Computed values

Crystal; Symmetry; Case; Theory; Remark; Result; expt.
Pb2SbTaO6; R-3, No. 148; under an applied pressure of 6 GPa; PET-OMAD-S (machine-learned potential); without LO-TO splitting; highest zone-center phonon frequency 740 cm-1; -
Zr2FeIr; P4/mmm; -; MACE-MPA-0 (machine-learned potential); -; bulk modulus 148 GPa; -
WNb5Al2; P-4m2; -; PET-OMat-S (machine-learned potential); without LO-TO splitting; highest zone-center phonon frequency 298 cm-1; -
imiterite (Ag2HgS2); P21/c, No. 14; -; PBEsol; -; "lattice constant a 4.090 Å; lattice constant b 7.875 Å; lattice constant c 6.472 Å; density 8.100 g/cm³; mean distance to the nearest neighbour 2.423 Å; β of the conventional cell 109.1 °"; a = 4.039, b = 8.005, c = 6.581 Å (diffraction, on the paper's own axes), density 7.846 g/cm³ (imiterite, calculated from cell, X-ray)